{"compound": "Ba1 Ni2 Sb2 Zr1", "space_group": "R3m", "method": "r2SCAN meta-GGA", "mean atomic volume [Å³ per atom]": 23.7}
{"compound": "O2 Si1", "space_group": "Fd-3m", "method": "DFT-LDA", "mean atomic volume [Å³ per atom]": 16.8, "experiment": "volume 15.04 Å³/atom (diffraction)"}
{"compound": "Ga7AlS8", "space_group": "P3m1", "system": "+1% biaxial strain in the (0001) plane", "method": "HSE06+D3", "mean atomic volume [Å³ per atom]": 22.3}
{"compound": "TaNbNi2Si2", "space_group": "Pmn21", "system": "at 4 GPa", "method": "HISS", "mean atomic volume [Å³ per atom]": 12.9}
{"compound": "YSc2Al2N5", "space_group": "C2/m", "system": "-1% biaxial strain in the (001) plane", "method": "DFT (PBEsol)", "mean atomic volume [Å³ per atom]": 10.6}
{"compound": "TaMo3Ir2Co2", "space_group": "Fmm2", "method": "r2SCAN meta-GGA", "mean atomic volume [Å³ per atom]": 14.1}
{"compound": "BaOsF6", "space_group": "R-3m", "system": "at 10 GPa", "method": "DFT (PBEsol)", "mean atomic volume [Å³ per atom]": 12.9}
{"compound": "RaSr2PdO5", "space_group": "Immm", "method": "DFT (PBEsol)", "mean atomic volume [Å³ per atom]": 15.3}